First-principles data

Cu2LuO4 [#15] (temperature: 300) was studied in Boltzmann equation in the hybrid HSE06 (remark: without scattering by spins), where its HSE06 lattice thermal conductivity κ_lat at 300 K, averaged over x, y and z equals 12.28 W/(m K), its min. principal κL (300 K, BTE, HSE06) equals 11.03 W/(m K) and its highest-to-lowest directional ratio of lattice thermal conductivity κl at 300 K obtained by solving the BTE with HSE06 equals 1.26.

Within Boltzmann equation in the hybrid HSE06, AlF6Sc [#148] (temperature: 300) (remark: relaxed again into space group Fm-3m) is found to have a HSE06 lattice thermal conductivity κ_lat at 300 K, averaged over x, y and z of 5.7 W/(m K), a min. principal κL (300 K, BTE, HSE06) of 5.69 W/(m K), a highest-to-lowest directional ratio of lattice thermal conductivity κl at 300 K obtained by solving the BTE with HSE06 of 1.03, a HSE06 mean relative line width of the phonon modes at 300 K from the Peierls-Boltzmann equation of 4.28 % and a coherence (tunnelling) conductivity normalised to total κL at 300 K (HSE06 + BTE) of 9.77 %.

AlLiMg2Se4 [#121] (temperature: 300) was studied in Boltzmann equation in the hybrid HSE06, where its HSE06 lattice thermal conductivity κ_lat at 300 K, averaged over x, y and z equals 11.2 W/(m K), its min. principal κL (300 K, BTE, HSE06) equals 10.27 W/(m K), its highest-to-lowest directional ratio of lattice thermal conductivity κl at 300 K obtained by solving the BTE with HSE06 equals 1.28, its HSE06 mean relative line width of the phonon modes at 300 K from the Peierls-Boltzmann equation equals 0.95 % and its coherence (tunnelling) conductivity normalised to total κL at 300 K (HSE06 + BTE) equals 0.85 %.

Within Boltzmann equation in the hybrid HSE06, Ni4VO5 [I4/m] (temperature: 300) (remark: without scattering by spins) is found to have a HSE06 lattice thermal conductivity κ_lat at 300 K, averaged over x, y and z of 21.0 W/(m K), a min. principal κL (300 K, BTE, HSE06) of 20.99 W/(m K) and a highest-to-lowest directional ratio of lattice thermal conductivity κl at 300 K obtained by solving the BTE with HSE06 of 1.01.

O3-NaO2Sc [#166] (temperature: 300) was studied in Boltzmann equation in the hybrid HSE06, where its HSE06 lattice thermal conductivity κ_lat at 300 K, averaged over x, y and z equals 12.2 W/(m K), its min. principal κL (300 K, BTE, HSE06) equals 6.58 W/(m K), its highest-to-lowest directional ratio of lattice thermal conductivity κl at 300 K obtained by solving the BTE with HSE06 equals 2.29, its HSE06 mean relative line width of the phonon modes at 300 K from the Peierls-Boltzmann equation equals 1.71 % and its coherence (tunnelling) conductivity normalised to total κL at 300 K (HSE06 + BTE) equals 1.86 %.

BNbO4 [#141] (temperature: 300) was studied in Boltzmann equation in the hybrid HSE06, where its HSE06 lattice thermal conductivity κ_lat at 300 K, averaged over x, y and z equals 40.5 W/(m K), its min. principal κL (300 K, BTE, HSE06) equals 35.98 W/(m K), its highest-to-lowest directional ratio of lattice thermal conductivity κl at 300 K obtained by solving the BTE with HSE06 equals 1.38, its HSE06 mean relative line width of the phonon modes at 300 K from the Peierls-Boltzmann equation equals 0.62 % and its coherence (tunnelling) conductivity normalised to total κL at 300 K (HSE06 + BTE) equals 1.27 %.

In the lab, CuP2 (P21/c) shows a thermal conductivity of 3.57 W/(m K) (single crystal, along a, 300 K, less the electrons' part, steady-state comparative method). copper diphosphide [#14] (temperature: 300) was studied in Boltzmann equation in the hybrid HSE06, where its HSE06 lattice thermal conductivity κ_lat at 300 K, averaged over x, y and z equals 3.3 W/(m K), its min. principal κL (300 K, BTE, HSE06) equals 2.80 W/(m K), its highest-to-lowest directional ratio of lattice thermal conductivity κl at 300 K obtained by solving the BTE with HSE06 equals 1.42, its mean relative phonon linewidth at 300 K (HSE06) equals 2.7 % and its coherence (tunnelling) conductivity normalised to total κL at 300 K (HSE06 + BTE) equals 5.00 %.

YAlTeO6 [P312] (temperature: 300) was studied in Boltzmann equation in the hybrid HSE06, where its HSE06 lattice thermal conductivity κ_lat at 300 K, averaged over x, y and z equals 12.7 W/(m K), its min. principal κL (300 K, BTE, HSE06) equals 10.51 W/(m K), its highest-to-lowest directional ratio of lattice thermal conductivity κl at 300 K obtained by solving the BTE with HSE06 equals 1.31, its HSE06 mean relative line width of the phonon modes at 300 K from the Peierls-Boltzmann equation equals 0.91 % and its coherence (tunnelling) conductivity normalised to total κL at 300 K (HSE06 + BTE) equals 1.43 %.

MgO3Pt [#148] (temperature: 300) was studied in Boltzmann equation in the hybrid HSE06, where its HSE06 lattice thermal conductivity κ_lat at 300 K, averaged over x, y and z equals 21.5 W/(m K), its min. principal κL (300 K, BTE, HSE06) equals 13.36 W/(m K), its highest-to-lowest directional ratio of lattice thermal conductivity κl at 300 K obtained by solving the BTE with HSE06 equals 1.92, its HSE06 mean relative line width of the phonon modes at 300 K from the Peierls-Boltzmann equation equals 0.88 % and its coherence (tunnelling) conductivity normalised to total κL at 300 K (HSE06 + BTE) equals 1.08 %.

Mg13S6Se7 [#148] (temperature: 300) was studied in Boltzmann equation in the hybrid HSE06, where its HSE06 lattice thermal conductivity κ_lat at 300 K, averaged over x, y and z equals 2.79 W/(m K), its min. principal κL (300 K, BTE, HSE06) equals 2.74 W/(m K), its highest-to-lowest directional ratio of lattice thermal conductivity κl at 300 K obtained by solving the BTE with HSE06 equals 1.06 and its mean relative phonon linewidth at 300 K (HSE06) equals 3.0 %.

Co3O6Rh [#146] (temperature: 300) was studied in Boltzmann equation in the hybrid HSE06, where its HSE06 lattice thermal conductivity κ_lat at 300 K, averaged over x, y and z equals 71.0 W/(m K), its min. principal κL (300 K, BTE, HSE06) equals 68.42 W/(m K), its highest-to-lowest directional ratio of lattice thermal conductivity κl at 300 K obtained by solving the BTE with HSE06 equals 1.11, its HSE06 mean relative line width of the phonon modes at 300 K from the Peierls-Boltzmann equation equals 0.33 % and its coherence (tunnelling) conductivity normalised to total κL at 300 K (HSE06 + BTE) equals 0.17 %.

Within Boltzmann equation in the hybrid HSE06, Ga2GeN4Zn [#31] (temperature: 300) is found to have a HSE06 lattice thermal conductivity κ_lat at 300 K, averaged over x, y and z of 92.7 W/(m K), a min. principal κL (300 K, BTE, HSE06) of 90.14 W/(m K), a highest-to-lowest directional ratio of lattice thermal conductivity κl at 300 K obtained by solving the BTE with HSE06 of 1.06, a HSE06 mean relative line width of the phonon modes at 300 K from the Peierls-Boltzmann equation of 0.45 % and a coherence (tunnelling) conductivity normalised to total κL at 300 K (HSE06 + BTE) of 0.26 %.

Within Boltzmann equation in the hybrid HSE06, CuLaO2 [#194] (temperature: 300) is found to have a HSE06 lattice thermal conductivity κ_lat at 300 K, averaged over x, y and z of 15.5 W/(m K), a min. principal κL (300 K, BTE, HSE06) of 13.55 W/(m K), a highest-to-lowest directional ratio of lattice thermal conductivity κl at 300 K obtained by solving the BTE with HSE06 of 1.44, a HSE06 mean relative line width of the phonon modes at 300 K from the Peierls-Boltzmann equation of 2.57 % and a coherence (tunnelling) conductivity normalised to total κL at 300 K (HSE06 + BTE) of 0.92 %.

calcium tetraborate [#31] (temperature: 300) was studied in Boltzmann equation in the hybrid HSE06, where its HSE06 lattice thermal conductivity κ_lat at 300 K, averaged over x, y and z equals 8.5 W/(m K), its min. principal κL (300 K, BTE, HSE06) equals 5.82 W/(m K), its highest-to-lowest directional ratio of lattice thermal conductivity κl at 300 K obtained by solving the BTE with HSE06 equals 1.70, its HSE06 mean relative line width of the phonon modes at 300 K from the Peierls-Boltzmann equation equals 1.10 % and its coherence (tunnelling) conductivity normalised to total κL at 300 K (HSE06 + BTE) equals 6.00 %.

Cs2HgSnTe4 [#121] (temperature: 300) was studied in Boltzmann equation in the hybrid HSE06, where its HSE06 lattice thermal conductivity κ_lat at 300 K, averaged over x, y and z equals 0.46 W/(m K), its min. principal κL (300 K, BTE, HSE06) equals 0.28 W/(m K), its highest-to-lowest directional ratio of lattice thermal conductivity κl at 300 K obtained by solving the BTE with HSE06 equals 2.96, its HSE06 mean relative line width of the phonon modes at 300 K from the Peierls-Boltzmann equation equals 6.01 % and its coherence (tunnelling) conductivity normalised to total κL at 300 K (HSE06 + BTE) equals 15.35 %.

Mg4O5V [#164] (temperature: 300) was studied in Boltzmann equation in the hybrid HSE06 (remark: without scattering by spins), where its HSE06 lattice thermal conductivity κ_lat at 300 K, averaged over x, y and z equals 22.2 W/(m K), its min. principal κL (300 K, BTE, HSE06) equals 17.18 W/(m K) and its highest-to-lowest directional ratio of lattice thermal conductivity κl at 300 K obtained by solving the BTE with HSE06 equals 1.44.